DFT results

With r2SCAN0, we obtain for SnHgCu2Te4 (I-42m) (+2.25% biaxial strain in the (001) plane) a theoretical smallest direct gap of 1.133 eV, an energy relative to the unstrained cell of 6.137 meV/atom and a mean in-plane stress, positive in tension of 1.372 GPa.
Calculations on Cs2PdH4 (P42/mnm) (+3.6% uniaxial strain along [001]) with r2SCAN+D3(BJ)-ATM yield a volume of 24.3 Å³/atom.
Calculations on In6PAs2Sb3 (P3m1) with PET-MAD-S 1.6 (machine-learned potential) (remark: without LO-TO splitting) yield a highest zone-center phonon frequency of 305 cm-1.
Calculations on chalcopyrite-type SnZnSb2 with PET-OMat-S+D3(BJ) (machine-learned potential) yield a volume of 31.4 Å³/atom.
With rMS-RPBEl, we obtain for Mo6SnGe (Pm-3) a volume of 15.8 Å³/atom.
With SevenNet-l3i5 (machine-learned potential), we obtain for GaPdLa (C2/m) a formation energy of -0.82 eV/atom.
Calculations on 3R graphite (C) (-2.4% biaxial strain in the (0001) plane) with rev-vdW-DF2 yield an energy relative to the unstrained cell of 42.49 meV/atom and a mean in-plane stress, positive in tension of -33.81 GPa.
With PBEsol, we obtain for AuSn2 (I4/mcm) a volume of 23.2 Å³/atom. As measured, AuSn2 (Pbca) has a volume of 23.72 Å³/atom (diffraction).
Calculations on Cs3RbTe2 (P-4m2) with HSE06 yield an elastic constant C13 of 7.28 GPa, an elastic constant C33 of 17.98 GPa, an elastic constant C44 of 4.01 GPa, a Poisson's ratio (Hill average) of 0.317, a longitudinal speed of sound in a polycrystal of 2.189 km/s and a transverse speed of sound in a polycrystal of 1.133 km/s.
Calculations on AuCuF4 (C2/m) with HSE06+D3(BJ) yield a largest spin moment on one atom of 0.797 μB.
Calculations on NiRu2 (P-3m1) (+2.4% biaxial strain in the (0001) plane, other dimensions held) with HSE06 yield a theoretical band gap of 0.00 eV.
Calculations on AlInMgO4 (R3m) with vdW-DF-cx yield a lowest optical phonon at the zone centre (negative if imaginary) of 113.2 cm⁻¹.
With r2SCAN, we obtain for Mg2C3 (C2/m) a volume of 10.8 Å³/atom.
With r2SCAN, we obtain for La2AgAuO6 (Pm) a mean distance from Au to its 4 nearest neighbours of 1.992 Å and a mean distance from Ag to its 4 nearest neighbours of 2.001 Å.
With LMBJ, we obtain for AgPt2S3 (P-3m1) a hole mass (harmonic mean over directions) of 0.876 m_e.
With LDA, we obtain for ScSbSe (P4/nmm) (+3% uniaxial strain along [001]) a volume of 23.3 Å³/atom.
Calculations on In2SrBa2 (P-3m1) with vdW-DF3-opt2 yield a theoretical band gap of 0.00 eV.
Calculations on Ga3ZnSr2 (Pmm2) with PBEsol (remark: doubtful: it relaxed to a cell whose proportions differ from the given one's by over 8%) yield a formation energy of -0.43 eV/atom.
With r2SCAN, we obtain for Al3N2As (Cm) a theoretical band gap of 0.00 eV.
With r2SCAN, we obtain for Al3PAs2 (Imm2) (at 4 GPa) a longest distance from Al to its first shell of neighbours of 2.419 Å and a change in volume of -4.390 %.
With LDA, we obtain for Ge2As2Te5 (P-3m1) (-0.75% uniaxial strain along [11-20]) a lowest optical phonon at the zone centre (negative if imaginary) of -49.39 cm⁻¹.
With HSE12s, we obtain for MgBaB2O5 (C2) (+1% biaxial strain in the (100) plane) a lowest optical phonon at the zone centre (negative if imaginary) of 99.94 cm⁻¹.
With PBEsol, we obtain for CsPN2 (Fd-3m) a theoretical smallest direct gap of 2.761 eV.
Calculations on Si4C3Ge (Pmm2) (+2% biaxial strain in the (001) plane, other dimensions held) with HSE06 yield a theoretical band gap of 0.00 eV.